Calculations on Y4HfRh5 [P4/mmm, no. 123] (+0.5% uniaxial deformation along [001]) with DFT (PBEsol) yield a volume of 18.9 Å³ per atom. Calculations on LaPd6As [P4/mmm] with DFT (r2SCAN) yield a volume of 16.9 Å³ per atom. In experiments on C13H11Br2N2Sb (Cm), the volume is 12.23 Å³/atom (120 K, diffraction). Calculations on C13H11Br2N2Sb [Cm, no. 8] with PET-MAD-S 1.6 (machine-learned potential) yield a volume of 13.2 Å³ per atom. With MACE-MPA-0 (machine-learned potential), we obtain for MgCdSSe [R3m, no. 160] (+0.75% uniaxial deformation along [0001]) a volume of 26.8 Å³ per atom. Calculations on MgCd2Zn2O5 [P1, no. 1] (Cm ordered phase) with hybrid DFT (HSE06) yield a volume of 13.6 Å³ per atom. With SevenNet-0 (machine-learned potential), we obtain for Lu2Si2Se7 [C2/m] a volume of 28.6 Å³ per atom. Calculations on NaLiBeGeSe4 [I-4, no. 82] with revTPSS yield a volume of 23.2 Å³ per atom. With DFT (PBEsol), we obtain for TaMoRh2 [P4/mmm, no. 123] (at a pressure of 7.5 GPa) a volume of 14.4 Å³ per atom.